First-principles data

compound  symmetry  case  theory  remark  result  experimental value
intermetallic MoPt$_{4}$  I4/m  (001) biaxial strain, ε$_{∥}$ = +1%, ε$_{⊥}$ = 0  DFT-PBEsol  without LO-TO splitting  highest Γ-point phonon frequency 166 1/cm  -
PtSi$_{4}$C$_{4}$Sn  P3m1  -  DFT-HSE06  -  wavenumber of the lowest-lying optical phonon at the Brillouin zone centre (negative if imaginary) 43.74 1/cm  -
zirconium gallium germanide ZrGaGe$_{2}$  I4/mmm  -  DFT-HSE06  -  wavenumber of the lowest-lying optical phonon at the Brillouin zone centre (negative if imaginary) 81.55 1/cm  -
YLuAl2O6  R-3, #148  using the YScAl2O6 cell parameters  DFT (LDA)  -  computed band gap 4.52 eV  -
intermetallic Nb$_{6}$PtAg  Pm$\bar{3}$  -  mBEEF  -  heat of formation -0.17 eV atom⁻¹  -
zinc tungsten selenide ZnWSe$_{4}$  C2/c  at 3 gigapascals  optB88-vdW  -  electronic density of states near the Fermi level (within about 0.4 eV) 0.363 states/eV per atom  -
strontium beryllium phosphide SrBe$_{2}$P$_{2}$  P$\bar{3}$m1  -  DFT-PBEsol  -  bulk modulus K 80 GPa  -
NbHfSrBaO$_{6}$  F$\bar{4}$3m  -  DFT-r2SCAN  -  heat of formation -3.33 eV atom⁻¹  -
CrRe3Fe2Al2  Fmmm  -  DFT-r2SCAN  -  bulk modulus K 273 GPa  -
L12 MnNi3  Pm-3m  +1% uniaxial strain along [001]  MEAM (force field)  -  atomic volume 11.3 A^3/atom  unstrained MnNi3 (Pm-3m): volume 11.60 Å³/atom (diffraction)
rubidium palladium oxide Rb$_{2}$PdO$_{2}$  Cmc2$_{1}$  -  DFT-r2SCAN  -  CBM effective mass 2.37 m0  -
intermetallic ScTaAg$_{8}$  P4/m  -  DFT-PBEsol  -  bulk modulus K 130 GPa  -
FeCo4Ge3  P4/mmm  -  DFT-HSE06  -  net magnetic moment μ 1.04 μB/atom  -
intermetallic Y$_{3}$Ir$_{2}$CuAl$_{3}$  P$\bar{6}$2m  at the lattice parameters of Y$_{3}$Ni$_{2}$CuAl$_{3}$  DFT-r2SCAN  -  electronic density of states near the Fermi level (within about 0.2 eV) 0.489 states/eV per atom  -
ErNbSi  P4/nmm  -  DFT-HSE06  doubtful: the run may have ended in a false, metastable or unconverged electronic or spin state  atomic volume 21.5 A^3/atom  -
Ba$_{2}$SCl$_{2}$  P$\bar{3}$m1  -  rVV10  -  heat of formation -2.58 eV atom⁻¹  -
AlGa$_{4}$N$_{2}$As$_{3}$  R3m  -  DFT-PBEsol  without LO-TO splitting  highest Γ-point phonon frequency 586 1/cm  -
strontium hafnium telluride Sr$_{2}$HfTe$_{4}$  Pbam  -  DFT-PBEsol  -  heat of formation -1.26 eV atom⁻¹  -
barium strontium platinum germanide BaSrPt$_{2}$Ge$_{6}$  Amm2  -  DFT-HSE06  -  electronic density of states near the Fermi level (within about 0.2 eV) 0.287 states/eV per atom  -
Cu$_{2}$BeGeSeS$_{3}$  Cm  -  DFT-PBEsol  -  atomic volume 17.5 A^3/atom  -
LiGaSe2  P3m1  -  MS2  -  atomic volume 23.3 A^3/atom  LiGaSe2 (Pna21): volume 22.98 Å³/atom (diffraction)
Zr$_{2}$As$_{2}$S  I4/mmm  -  DFT-r2SCAN  -  electronic density of states near the Fermi level (within about 0.2 eV) 0.173 states/eV per atom  -
intermetallic HfCu$_{2}$  P6/mmm  (0001) plane strained biaxially by +1.5%  DFT-PBEsol  -  atomic volume 14.7 A^3/atom  -
TiRhCu  C2/c  +4.5% biaxial strain in the (010) plane  DFT-r2SCAN  without LO-TO splitting  highest Γ-point phonon frequency 265 1/cm  -
NiCdC$_{2}$O$_{6}$  R$\bar{3}$  (0001) plane strained biaxially by +2%  vdW-DF-cx  -  maximum spin magnetic moment on a single atom 1.592 μB  -
intermetallic Sr$_{4}$ZnAu  P4/mmm  -  DFT-PBEsol  without LO-TO splitting  highest Γ-point phonon frequency 123 1/cm  -
Ca$_{3}$Se$_{2}$Te  P$\bar{3}$m1  -  DFT-r2SCAN  -  crystallographic density D$_{x}$ 3.973 g/cc; nearest-neighbor distance averaged over all atoms 3.024 Å; unit-cell edge length a 4.303 Å; c-axis lattice parameter 10.57 Å; Ca-site bond length averaged over the 6 nearest neighbours 3.048 Å  -
Ag3Cu2In  P-6m2  -  DFT-r2SCAN  -  electronic density of states near the Fermi level (within about 0.2 eV) 0.227 states/eV per atom; direction-averaged Drude plasma frequency 7.230 eV; in-plane Drude plasma frequency 7.142 eV; unscreened plasma frequency along c 7.402 eV; ρ$_{0λ}$ averaged over transport directions 11.21 10⁻¹⁶ Ω m²; basal-plane ρλ 10.78 10⁻¹⁶ Ω m²  -
YBiCu2O4  P-6m2, #187  2/2 SL  DFT-HSE06  -  heat of formation -1.70 eV atom⁻¹  -
PtZrHf$_{2}$Se$_{7}$Te  Pm  -  r2SCAN+D3(BJ)  -  crystallographic density D$_{x}$ 7.369 g/cc; nearest-neighbor distance averaged over all atoms 2.622 Å; unit-cell edge length a 6.418 Å; cell length b 3.772 Å; c-axis lattice parameter 12.33 Å; lattice angle β of the conventional cell 91.47 deg  -
Ti3Rh3Ni2B  P-62m  -  DFT-r2SCAN  -  heat of formation -0.76 eV atom⁻¹  -
calcium cadmium zinc selenide Ca$_{2}$CdZnSe$_{4}$  R3m  -  PET-MAD-S 1.6 (machine-learned potential)  -  heat of formation -1.33 eV atom⁻¹  -